{"compound": "β-Mg2V2O7", "system": "-3% (001) biaxial strain", "measured": "unstrained Mg2V2O7 (P-1): volume = 12.13 Å³/atom (diffraction)", "method": "HSE06", "cell volume per atom [Å³ per atom]": 11.9}
{"compound": "coesite (SiO2)", "space_group": "C2/c", "system": "+2% biaxial strain in the (100) plane", "measured": "unstrained SiO2 (P42/mnm): optical gap = 8.75 eV (single crystal, 290 K, optical absorption threshold)", "method": "vdW-DF-cx", "computed smallest valence-to-conduction band gap at the same k-point [eV]": 5.599}
{"compound": "BaCd2", "space_group": "#191", "method": "PBEsol", "formation energy [eV atom⁻¹]": -0.32}
{"compound": "Al4NAs3", "space_group": "#38", "system": "at 4 gigapascals", "method": "PBEsol", "N(E) within ~0.2 eV of EF [states/eV per atom]": 0.132}
{"compound": "La6GdSe8", "space_group": "#225", "system": "-1.2% (001) biaxial strain", "method": "HSE06", "computed energy gap [eV]": 0.00}
{"compound": "NbOBrI2", "space_group": "#12", "system": "at 1 gigapascals", "method": "SevenNet-l3i5+D3(BJ) (machine-learned potential)", "cell volume per atom [Å³ per atom]": 27.5}
{"compound": "Ga8P4As3Sb", "space_group": "P3m1", "system": "-1% uniaxial strain along [11-20]", "method": "optPBE-vdW", "ΔE vs. the undeformed cell [meV/atom]": 0.857, "uniaxial tensile stress (negative in compression) [GPa]": -1.100}
{"compound": "WAlO4", "space_group": "Cmmm", "measured": "WAlO4 (C2/m): volume = 9.78 Å³/atom (diffraction)", "method": "MACE-MPA-0 (machine-learned potential)", "remark": "doubtful: it relaxed to a cell whose proportions differ from the given one's by over 8%", "cell volume per atom [Å³ per atom]": 10.6}